First-principles data

formula  symmetry  case  method  mean atomic volume [Å^3/atom]  measured
α-CsCl  Pm-3m  -0.75% biaxial strain in the (111) plane  PBEsol  33.5  unstrained CsCl (Pm-3m): volume = 34.84 Å³/atom (diffraction)
diantimony tritelluride  R-3m  -  LDA  31.4  volume = 31.24 Å³/atom (diffraction)
B2 AuMn  -  -  PBE  16.4  -
NiZn4  I4/mmm  -  PBEsol  15.8  -